We ran DFT (PBEsol) on TaSbO5 (space group Amm2) (-2.4% uniaxial strain along [010]) and found that its calculated band gap Eg is 1.34 eV.

When hexagonal diamond Si (space group P6₃/mmc, No. 194) (+1.2% biaxial strain in the (0001) plane) is calculated with SevenNet-0 (machine-learned potential), the atomic volume is 20.8 Å^3/atom. Experiment gives unstrained Si (Fd-3m) a volume of 20.02 Å³/atom (298 K, diffraction).

We ran rSCAN on a free-standing 2D crystal of GeSb₂SeTe₃ and found that its heat of formation is -0.13 eV atom⁻¹.

We ran SevenNet-0 (machine-learned potential) on orthorhombic TaNbO₄ (space group Pmn2₁, No. 31) (remark: without LO-TO splitting) and found that its top zone-centre optical mode is 594 cm⁻¹.